Simulation summary

Stillinger-Weber (force field) predicts that Cd2HgS2Te in Imm2 (+3% equibiaxial strain in (010), other strain components zero) has a lowest q = 0 optical phonon frequency ν_opt (minus sign if imaginary) of 67.35 cm^-1. HSE06 gives MgS6Zn5 in Pmm2 a computed smallest direct gap of 3.507 eV. vdW-DF3-opt2 predicts that wurtzite CdO (remark: without LO-TO splitting) has a top zone-centre optical mode of 427 cm^-1. Measurements on CdO (rocksalt, Fm-3m) find a highest zone-centre phonon of 262 cm⁻¹ (infrared measurements). r2SCAN predicts that Mn2OsSi in Pmmm (+2.4% (100) biaxial strain) (remark: doubtful: the run may have ended in a false, metastable or unconverged electronic or spin state) has an atomic volume of 13.3 A^3/atom. LAK predicts that Bi4SSeTe4 in Pm has a hole effective mass (harmonic mean over directions) of 0.337 m0. r2SCAN+D3(BJ) gives Sb2Se2Te in R3m (-1% [0001] uniaxial strain) an average lateral strain of 0.192 %. LDA gives GeBi2Te4 in R-3m (at 1.5 GPa) an atomic volume of 30.0 A^3/atom. Experimentally, GeBi2Te4 (R-3m) at ambient pressure has a volume of 29.61 Å³/atom (diffraction). PBEsol+D3 gives CdMgSSe in R3m (-2.25% equibiaxial strain in (0001), other strain components zero) an energy difference ΔE with respect to the unstrained lattice of 11.57 meV/atom and an average of the two in-plane principal stresses (tension taken as positive) of -3.318 GPa. PBEsol predicts that CCu2Sc2 in R-3m (remark: without LO-TO splitting) has a top zone-centre optical mode of 494 cm^-1. r2SCAN+SOC gives BaMgCu2P2 in P-3m1 (-0.5% biaxial strain in the (11-20) plane) a density of electronic states g(E) within roughly 0.2 eV on either side of the Fermi level of 0.078 states/eV per atom. PET-MAD-S 1.6 (machine-learned potential) gives AgBF4 in Cmcm an E_form of -2.52 eV atom⁻¹. BEEF-vdW predicts that Fe2CoGe in P4/mmm (-0.5% biaxial strain in the (100) plane) has a density of electronic states g(E) within roughly 0.2 eV on either side of the Fermi level of 0.881 states/eV per atom, a ⟨vF⟩ of 2.057 10⁵ m/s, a spin polarization near the Fermi level of -66.06 %, a largest atomic spin magnetic moment of 2.375 Bohr magnetons, an energy difference ΔE with respect to the unstrained lattice of 0.221 meV/atom and an average of the two in-plane principal stresses (tension taken as positive) of -0.518 GPa. SevenNet-0 (machine-learned potential) gives Al4FeMn3 in P4/mmm (+3% (110) biaxial strain) an atomic volume of 12.9 A^3/atom. r2SCAN predicts that InAlS2 in C2/c has a lowest q = 0 optical phonon frequency ν_opt (minus sign if imaginary) of 33.51 cm^-1. PBEsol gives ordered KTe0.5S1.5 in Cc (at the lattice parameters of Ag2TeS3) (remark: without LO-TO splitting) a top zone-centre optical mode of 376 cm^-1. When unstrained KTe0.5S1.5 (P21/c) is measured, the highest zone-centre phonon is 371 cm⁻¹ (far-infrared spectroscopy). LDA predicts that LaNi4Si in Cmmm has an atomic volume of 13.5 A^3/atom. HSEsol gives Hg2Zn2STe3 in Pm a computed VBM–CBM gap of 0.17 eV. r2SCAN gives IrTi in Cmcm an atomic volume of 14.9 A^3/atom. Measurements on IrTi (P4/mmm) find a volume of 14.74 Å³/atom (diffraction). r2SCAN predicts that epsilon-Au3In (+1.5% equibiaxial strain in (001), other strain components zero) has a density of electronic states g(E) within roughly 0.2 eV on either side of the Fermi level of 0.304 states/eV per atom and an average of the two in-plane principal stresses (tension taken as positive) of 3.836 GPa. SG4 predicts that In4La4SSe in C2/m has a density of electronic states g(E) within roughly 0.2 eV on either side of the Fermi level of 0.302 states/eV per atom. SevenNet-0 (machine-learned potential) gives Pb4SSe2Te in R3m (under 2 GPa) a lowest q = 0 optical phonon frequency ν_opt (minus sign if imaginary) of 34.25 cm^-1. MACE-MPA-0 (machine-learned potential) gives Cu5V in Cmmm (remark: not the ground state; without LO-TO splitting) a top zone-centre optical mode of 223 cm^-1. PBEsol predicts that CdPb3Sn2Te6 in Pm (under 3 GPa) has an atomic volume of 29.8 A^3/atom. HSE06 predicts that NiCd3O4 in Pmmm (remark: doubtful) has a hole effective mass (harmonic mean over directions) of 0.698 m0. RPA@r2SCAN predicts that H6K2Si in Fm-3m has an E_form of -0.23 eV atom⁻¹. mBEEF gives GeNi3Si2 in P4mm an E_form of -0.18 eV atom⁻¹. PET-OMAD-S (machine-learned potential) predicts that ordered SrS0.5Te0.5 in R-3m (remark: without LO-TO splitting) has a top zone-centre optical mode of 191 cm^-1. MACE-MPA-0 (machine-learned potential) gives O3SiZn in R-3c an E_form of -2.05 eV atom⁻¹. In the lab, O3SiZn (phase not stated) shows a formation enthalpy of -1232 kJ/mol, or -2.554 eV/atom (298 K). PBEsol predicts that CoFe2RuSi4Sr2 in C222 has a computed VBM–CBM gap of 0.00 eV. HSE06 predicts that AlCsH6LiRb in P3m1 has a computed smallest direct gap of 3.715 eV. PET-OMAD-S (machine-learned potential) predicts that La2W4Si3GeC2 in I4mm has a bulk modulus B of 165 GPa. PET-MAD-S 1.6 (machine-learned potential) gives RbSbZn in P63/mmc a shear modulus (VRH average) of 19.85 GPa, a Hill-averaged Young's modulus of 47.84 GPa, a C11 of 78.68 GPa, a C12 of 20.33 GPa, a C13 of 7.66 GPa and a C33 of 36.08 GPa.